formula & space group & system & observed & functional & result \\
\hline
Sb$_2$SeTe$_2$ & Pm, monoclinic & 2D form, 2-layer stack & - & PBE+D3(BJ) & cleavage energy 0.44 J/m2 \\
corundum-type In$_2$O$_3$ & - & (0001) slab, slab thickness = 7.3 Å & In2O3 (Ia-3): ionisation energy = 8.15 eV & LDA & ionization energy 7.36 eV \\
CoPd & C2/m & (001) surface, 17.5 Å film & - & BLYP & density of states within about 0.2 eV of the Fermi energy 1.216 states/eV per atom; spin polarization near the Fermi level -78.56 %; highest spin moment of any atom 1.934 Bohr magnetons \\
LiCuAg6O4 & C2 & Cl substituting for O, 1 in 8 & - & PBE & a-axis length 8.398 Å; cell parameter along the b axis 10.48 Å; c-axis length 5.822 Å; mean distance between the dopant and its 5 nearest neighbours 2.600 Å; relative variation of the volume per atom 6.803 % \\
TiRh & P$\bar{6}$m2, hexagonal & - & TiRh (P4/mmm): volume = 14.95 Å³/atom (diffraction) & PBEsol & cell volume per atom 14.6 Å^3/atom \\
ordered BiBrCl$_{0.5}$I$_{1.5}$ & - & 2D form & - & PET-MAD-S 1.6+D3(BJ) (machine-learned potential) & mixing energy relative to isostructural Bi$_2$Br$_3$I$_3$ and Bi$_2$Cl$_3$I$_3$ sheets 0.046 meV/atom \\
Cr$_3$Ga & Pm$\bar{3}$n, cubic & mercury substitutional on gallium (Hg$_{\mathrm{Ga}}$), 12.5% Hg doping & - & PBEsol & a-axis length 4.571 Å; mean distance between the dopant and its 12 nearest neighbours 2.622 Å; relative variation of the volume per atom 1.673 % \\
Pb2HfTiO6 & P4/mmm & - & - & MACE-MPA-0 (machine-learned potential) & cell volume per atom 13.5 Å^3/atom \\